DFT results

Sr2Mg3O5 [Immm] (-0.8% uniaxial strain along [001]) was studied in DFT (r2SCAN), where its mean atomic volume equals 13 Å³/atom.
MoNiP<sub>2</sub> [P6<sub>3</sub>/mmc, hexagonal] was studied in DFT-PBEsol, where its resistivity ρ at 300 K equals 20 μΩ cm.
Within DFT (r2SCAN), SnCuNa<sub>2</sub>Cl<sub>6</sub> [R3, rhombohedral] is found to have a theoretical band-gap energy of 0.0 eV.
AgSe<sub>2</sub>O<sub>5</sub> [C2/c, monoclinic] was studied in HSE06+D3(BJ), where its theoretical band-gap energy equals 0.0 eV.
Within DFT (r2SCAN), NiGeO3 [R-3] is found to have a formation energy per atom of -1.6 eV/atom.
PtS<sub>2</sub>Cl<sub>2</sub> [C2/m, monoclinic] was studied in r2SCAN+D3(BJ) (remark: doubtful), where its CBM effective mass equals 1.00 mₑ.
Ni<sub>2</sub>PtRhGe<sub>2</sub> [P4mm, tetragonal] was studied in DFT (r2SCAN), where its formation energy per atom equals -0.4 eV/atom.
GeO [Imm2] (at 4 GPa) was studied in optPBE-vdW, where its mean atomic volume equals 17 Å³/atom.
Within TM, WMo<sub>5</sub>Nb<sub>4</sub>Ta<sub>2</sub> [Cm, monoclinic] is found to have a mean density of states in a window of roughly ±0.4 eV centred on E<sub>F</sub> of 0.761 states/eV per atom.
HgSr<sub>2</sub>O<sub>3</sub> [R-3m, rhombohedral] (same cell size and shape as Ba<sub>2</sub>HgO<sub>3</sub>) was studied in DFT-PBEsol, where its theoretical band-gap energy equals 1.9 eV.
Within PET-OMAD-S (machine-learned potential), RhB<sub>2</sub> [Pmmn, orthorhombic] is found to have a mean atomic volume of 9 Å³/atom.
Within LDA+U, BaFeO3 [Pm-3m] is found to have a mean atomic volume of 12 Å³/atom. Measurements on BaFeO3 (R3m) find a volume of 13.08 Å³/atom (293 K, diffraction).
NiPtCo<sub>2</sub>Cu<sub>2</sub> [P4/mmm, tetragonal] (ε<sub>biax</sub> = +1% in the (001) plane) was studied in DFT-PBEsol, where its mean atomic volume equals 12 Å³/atom.
SiO2 [C2221] (+1.5% uniaxial strain along [001]) was studied in PBEsol0, where its theoretical band-gap energy equals 8.2 eV. When unstrained SiO2 (phase not stated) is measured, the band gap is 8.8 eV.
Within hybrid DFT (HSE06), Al4NPAs2 [P-42m] (+1% biaxial strain in the (001) plane) is found to have a cell length a of 5.329 Å, a lattice constant c of 5.231 Å, a calculated density of 3.384 g cm⁻³, a mean nearest-neighbour (NN) spacing of 2.158 Å, a minimum distance from N to its nearest neighbors of 2.012 Å and a maximum first-shell N–neighbour separation r<sub>max</sub> of 2.012 Å.
yttrium orthotantalate [Cmc2<sub>1</sub>, orthorhombic] was studied in SOGGA, where its hole effective mass (harmonic mean over directions) equals 2.109 mₑ.
Ba<sub>5</sub>Sb<sub>2</sub>OS [P4/mmm, tetragonal] was studied in AM05, where its formation energy per atom equals -1.7 eV/atom.
Within DFT-PBEsol, Ga6P2As3Sb [P-4m2] (+2% biaxial strain in the (001) plane) is found to have an energy relative to the unstrained structure of 6.251 meV/atom and a half-trace of the in-plane stress tensor (compression negative) of 2.154 GPa.
Within DFT (r2SCAN), FeIrTiGe [I-4m2, tetragonal] is found to have a formation energy per atom of -0.4 eV/atom.
HgCuAgGeSe<sub>4</sub> [I-4, tetragonal] (ε<sub>biax</sub> = +1% in the (100) plane) was studied in DFT-PBEsol (remark: without LO-TO splitting), where its top zone-centre optical mode equals 254 1/cm.
Within DFT (r2SCAN), CaGe<sub>4</sub>O<sub>9</sub> [C2, monoclinic] is found to have a mean atomic volume of 12 Å³/atom.
Cu2MgSiSeTe3 [Cm] was studied in hybrid DFT (HSE06), where its theoretical direct gap E<sub>g</sub>,dir equals 1.654 eV and its hole effective mass (harmonic mean over directions) equals 0.328 mₑ.
Within SevenNet-0 (machine-learned potential), Mn2Fe2HfZrSi4 [C222] (+3.6% shear strain between [010] and [001]) (remark: doubtful: it relaxed to a cell whose proportions differ from the given one's by over 8%) is found to have an energy relative to the unstrained structure of 3.412 meV/atom and a tangential stress of 2.184 GPa.
Au<sub>2</sub>Pt [C2/m, monoclinic] was studied in EAM (force field) (remark: without LO-TO splitting), where its top zone-centre optical mode equals 140 1/cm.